Compound  Symmetry  System  Functional  Calculated E$_{gap}$ [eV]  experimental value
Mg2Cu3Zn  R-3m  -  GGA-PBE  0.00  -
powellite (CaMoO$_{4}$)  -  -  LDA  3.17  band gap 3.87 eV (powder, optical band gap)
Ga$_{2}$PAs  Pmn2$_{1}$  +2% biaxial strain in (001), no Poisson relaxation  GGA-PBEsol  0.74  unstrained Ga2PAs (alloy, F-43m): band gap 2.0 eV (300 K)
LaZrBr2  R3m  +0.5% biaxial strain in the (0001) plane  PBE+D3(BJ)  0.00  -